tetragonal MoO3 (P4/nmm, No. 129)
functional: DFT (LDA)
formation energy: -2.29 eV per atom
measured: MoO3 (Pnma): formation enthalpy = -745.3 kJ/mol (298 K, Kubaschewski thermochemical tables)

GaAs (110), 4.1 Å slab
functional: DFT-PBE
mean distance to the nearest neighbour: 2.438 Å
distance between the film's outermost nuclei: 2.543 Å
shortest distance between two atoms: 2.438 Å

rhombohedral BiSbTe3 (R3m, No. 160)
functional: PBE+D3
remark: doubtful: the gap is so narrow that the bands may be crossed or inverted
calculated smallest direct gap: 0.127 eV

tetragonal TaGa2Al (100) (I-4m2, No. 119), 5.7 Å slab
functional: DFT-PBE
work function: 4.26 eV

orthorhombic SnSi5Ge6 (Pmm2, No. 25), neutral Si self-interstitial, 24-atom cell, μi = μi(pure element)
functional: DFT-r2SCAN
remark: doubtful: it includes the strain energy of another functional's geometry
formation energy: 4.03 eV

triclinic Bi3SbSeTe5 (P1, No. 1), substitutional Pb on the Bi site (next to 1 Se and 5 Te), 1-in-9 replacement
functional: DFT (LDA)
remark: doubtful: it includes the strain energy of another functional's geometry
substitution energy: -0.01 eV

α-CuInSe2 (110), 8.2 Å slab
functional: DFT-r2SCAN
ionization potential: 5.16 eV
measured: CuInSe2 (I-42d): ionisation energy = 5.65 eV (single crystal, (011) face, photoelectron spectroscopy)

orthorhombic AgCuAl2 (100) (Imm2, No. 44), 4.4 Å slab
functional: DFT-PBE
mean distance to the nearest neighbour: 2.554 Å
distance between the film's outermost nuclei: 2.932 Å
shortest distance between two atoms: 2.432 Å

rhombohedral In4Ga4As4Bi3Sb (R3m, No. 160)
functional: r2SCAN+D3(BJ)-ATM
energy of mixing from InGaAsBi and InGaAsSb in the R3m structure: 1.415 meV/atom

ScAlIn2O6 (R3)
functional: SevenNet-l3i5+D3(BJ) (machine-learned potential)
shear modulus (Hill average): 74.18 GPa
Young's modulus (Hill average): 195.3 GPa
highest zone-centre vibration of the computed cell: 635.8 cm⁻¹
energy of mixing from ScInO3 and AlInO3 in the R32 structure: -1.409 meV/atom
Poisson's ratio (Hill average): 0.316
longitudinal speed of sound in a polycrystal: 6.925 km/s

orthorhombic NbWO4 (010) (Cmmm, No. 65), 10.5 Å slab
functional: DFT (LDA)
density of states within about 0.2 eV of the Fermi level: 0.479 states/eV per atom

MoSi2-type Hf2Cu (I4/mmm), Zr substituting for Hf, under -0.8% of biaxial strain in the (001) plane, 25% Zr
functional: DFT-r2SCAN
density of states within about 0.4 eV of the Fermi level: 0.540 states/eV per atom